Calculated properties

Crystal  Space group  System  Theory  Remark  Result  lab value
In2O3  C2/m, monoclinic  -  r²SCAN  -  volume 13.2 Å^3/atom  In2O3 (R-3c): volume 12.61 Å³/atom (diffraction)
Cs2Ag8Te3Se3  Pmm2, orthorhombic  -  GGA-PBEsol  -  formation enthalpy -0.29 eV per atom  -
Ag2I3  R-3c, rhombohedral  at a pressure of 4.5 GPa  LDA  doubtful: it relaxed to a cell whose proportions differ from the given one's by over 8%  volume 26.8 Å^3/atom  -
HgSiNAs  P3m1, trigonal  -  MACE-MPA-0 (machine-learned potential)  without LO-TO splitting  top zone-centre optical mode 805 cm⁻¹  -
NaLaTi2O6  I-42m, tetragonal  -  GGA-PBE  -  volume 11.8 Å^3/atom  -
GeSn5N8  I-4, tetragonal  -  PET-OMat-S (machine-learned potential)  -  G_Hill 44.87 GPa; E_Hill 115.6 GPa; single-crystal elastic constant C11 116.8 GPa; single-crystal elastic constant C12 85.55 GPa; single-crystal elastic constant C13 73.20 GPa; single-crystal elastic constant C33 121.4 GPa  -
AlVC2  P3m1, trigonal  -  GGA-PBEsol  -  maximum site-projected spin moment 0.244 μ_B  -
SiGe  P3m1, trigonal  uniaxially strained by +1.2% along [11-20]  LDA  -  volume 20.7 Å^3/atom  -